Task: estimate the DFT (r2SCAN) result for NbTa2N3 (space group No. 174).
Answer: volume 11 Å³/atom

Task: estimate the hybrid DFT (HSE06) result for CuAgLa2O2Se2 (space group No. 49).
Answer: magnetic moment 0.0 μB/atom

Task: estimate the DFT (r2SCAN) result for a (10-17) slab of Al2Fe4Ta (space group No. 166).
Answer: work function 4.7 eV

Q: What does r²SCAN+rVV10 give for Ga6Ba7C36 (space group No. 189)?
A: The density is 4.06 g/cm³, the energy above competing phases is 19 meV/atom, the cohesive energy is 6.55 eV/atom and the states at Fermi level is 0.26 per eV per atom.

Q: What does hybrid DFT (HSE06) give for Ni5Sb4O15 (space group No. 4)?
A: The magnetic moment is 0.0 μB/atom.

Q: What does DFT (r2SCAN) give for Sn2In3Cu3Pt2Ti5 (space group No. 8)?
A: The computed band gap is 0.4 eV.

Q: What does derived from HSE06, and from the study of self-trapping (r²SCAN, with the carrier's self-interaction removed), with any spin-orbit correction give for Na2Sr3O8 (space group No. 2)?
A: The computed band gap, with any spin-orbit shift, less the depth of the self-trapped hole's level is 2.20 eV.

Q: What does DFT (r2SCAN) give for FeNbSb (space group No. 62)?
A: The magnetic moment is 0.0 μB/atom.

Q: What does r²SCAN+U+rVV10 give for NiHN3O9 (space group No. 7) (remark: the magnetic order is undecided)?
A: The largest atomic moment is 1.72 μB, the magnetisation is 0.15 T and the lead of parallel spins over the best other order is 0.0 meV per magnetic atom.

Task: estimate the r²SCAN+U result for V2Ni3O8 (space group No. 53).
Answer: shear modulus 69 GPa and Young's modulus 179 GPa

Task: estimate the DFT (r2SCAN) result for SnSr3 (space group No. 62).
Answer: magnetic moment 0.0 μB/atom

Q: What does DFT (r2SCAN) give for a (140) slab of NiCo2W2TaB3 (space group No. 38)?
A: The work function is 4.7 eV.

Q: What does DFT (PBEsol) give for Pb2Ru2Zr3 (space group No. 139)?
A: The formation energy is -0.3 eV/atom.

Task: estimate the DFT (r2SCAN) result for Mo8GdCa7Sr8Ba8O47N (space group No. 1).
Answer: density 5.45 g/cm³ and energy above competing phases 19 meV/atom

Task: estimate the DFT (r2SCAN) result for SnIr2As4Te (space group No. 58).
Answer: formation energy -0.4 eV/atom

Q: What does r²SCAN+rVV10 give for KSr2(CN2)2 (space group P3m1)?
A: The magnetic moment is 0.0 μB/atom.

Q: What does RPBE give for a (110) slab of GaCuAg2S4 (space group No. 121) (slab: large)?
A: The adsorption energy of COOH by RPBE is -0.68 eV, the adsorption energy of HCOO by RPBE is 0.03 eV and the adsorption energy of COOH less that of HCOO by RPBE is -0.70 eV.

Q: What does DFT (r2SCAN) give for LiBaMgAlSiN4 (space group I-4)?
A: The volume is 12 Å³/atom.

Task: estimate the DFT (r2SCAN) result for SnGa2BeAs4 (space group No. 82).
Answer: density 5.22 g/cm³, energy above competing phases 2 meV/atom and cohesive energy 3.38 eV/atom

Q: What does DFT (r2SCAN) give for CaHfB2O6 (space group No. 148)?
A: The bulk modulus is 125 GPa.

Q: What does DFT (r2SCAN) give for CdSc4HfAs6O24 (space group No. 8)?
A: The bulk modulus is 155 GPa.

Experimentally, NbS2 (3-layer polytype, R3m) has a bulk modulus of 57 GPa (powder X-ray diffraction in a diamond anvil cell to 14 GPa).
Q: What does r²SCAN+D4 give for 1T-NbS2?
A: The bulk modulus is 43 GPa.

Task: estimate the hybrid DFT (HSE06) result for barytocalcite BaCaC2O6.
Answer: computed least direct gap 6.76 eV

Q: What does DFT (r2SCAN) give for Ba7Cl2F12 (space group No. 174)?
A: The hole self-trapping energy is 1.12 eV, the depth of the self-trapped hole's level is 3.54 eV and the hole hopping barrier is 0.43 eV.